Calculated properties

Ge1 Pb1 Te2 Tl2, freestanding sheet, uniaxial strain εxx = -2.4%, x ∥ shortest lattice vector by PBEsol -> calculated band gap 0.0 eV
Al1 As1 In2 P2 [Cm, #8], +2% [010] uniaxial strain, lateral dimensions fixed by PBE0 -> calculated band gap 2.4 eV
Bi1 Mn2 O6 Sr1 [I4mm, #107], uniaxially strained by -3.6% along [100] by HSE06 -> calculated band gap 0.0 eV
Mo1 O6 Tl2 [P-31m, #162] by PBEsol -> calculated band gap 1.0 eV
HfWGeSiO8 [P-1] by r2SCAN -> calculated band gap 0.0 eV
Al1 O3 Y1 [R-3c, #167] by r2SCAN -> calculated band gap 5.7 eV
Al1 Se1 [C2/m, #12] by GW (G0W0 from LDA) -> calculated band gap 2.2 eV
Cs2Au2I3Cl3 [Fmm2] by PBE0@PBE -> calculated band gap 2.3 eV
Mg2 O3 Zn1 [C2/m, #12], -3% (001) biaxial strain by PBEsol -> calculated band gap 2.9 eV
Cd1 Pb1 S1 Se1 [P3m1, #156] by HSEsol -> calculated band gap 1.5 eV
ordered In0.5Al0.5Sn2O [P-6m2, #187] by r2SCAN -> calculated band gap 0.0 eV
Cd3 S2 Se1 [P3m1, #156], (0001) biaxial strain, ε∥ = +1.5%, ε⊥ = 0 by LDA -> calculated band gap 0.4 eV
Cr3 P1 [I-4, #82] by LDA (remark: doubtful) -> calculated band gap 0.0 eV
wurtzite GaAs [P63mc], -0.8% uniaxial strain along [1-100] by HSE06@PBE -> calculated band gap 1.1 eV [experimental value: unstrained GaAs (ZnS type, F-43m): band gap = 1.35 eV (298 K)]
B2 ZnPd [Pm-3m] by LDA -> calculated band gap 0.0 eV
Mo1 Ta2 [P-3m1, #164] by LDA -> calculated band gap 0.0 eV
Ga1 Sb1, uniaxially strained by +3% along [001] by PBE+D3(BJ) -> calculated band gap 0.0 eV [experimental value: unstrained Ga1 Sb1 (zincblende, F-43m): band gap = 0.81 eV (4 K)]
KSbCrO3 [Imm2] by PBE -> calculated band gap 0.0 eV
ordered Ga0.75Al0.25N [P3m1, #156] by PBE -> calculated band gap 2.3 eV [experimental value: Ga0.75Al0.25N (alloy, amorphous): optical gap = 4.1 eV (film, from transmission cutoff near 300 nm, UV-visible transmission)]
zinc-blende HfC by HSE06@PBE (remark: doubtful: the step to a band edge, which was taken from another method's bands, may not hold here) -> calculated band gap 1.0 eV
HfZrNi2Sn2 [R3m], +2% uniaxial strain along [0001], other dimensions held by GW (G0W0 from PBE) -> calculated band gap 0.8 eV
NaCl-type MgSe by GW (G0W0 from PBEsol) -> calculated band gap 2.9 eV [experimental value: MgSe (zinc blende, F-43m): band gap = 4.05 eV (300 K)]
Cu1 Te2 Y1 [P3m1, #156] by PBE0 -> calculated band gap 1.7 eV [experimental value: Cu1 Te2 Y1 (low-temperature trigonal, P-3m1): band gap = 0.6 eV (ceramic)]
Hf1 S2 Te1, freestanding sheet by r2SCAN (remark: doubtful: so small a gap may close between the k-points) -> calculated band gap 0.1 eV
BaPbHf2O6 [P4/mmm], at 5 GPa by HSE06@PBE -> calculated band gap 5.0 eV
Co3 O6 Pd2 Pt1 [C2/m, #12] by LDA -> calculated band gap 0.0 eV
gamma-Ge3N4 by r2SCAN+D3(BJ) -> calculated band gap 2.7 eV
TaVC2 [R-3m] by r2SCAN -> calculated band gap 0.0 eV
inverse trirutile Fe2TeO6, FM ordering by r2SCAN+rVV10 -> calculated band gap 0.0 eV
In1 S2 Sc1 Se1 [P2/m, #10], using the ScGaS2Se cell parameters by PBEsol -> calculated band gap 0.0 eV
Cu1 Rh1 [P63/mmc, #194] by PBEsol -> calculated band gap 0.0 eV
ordered CdSe0.75S0.25 [P-43m, #215], (001) biaxial strain, ε∥ = +1%, ε⊥ = 0 by HSE06@PBE -> calculated band gap 1.3 eV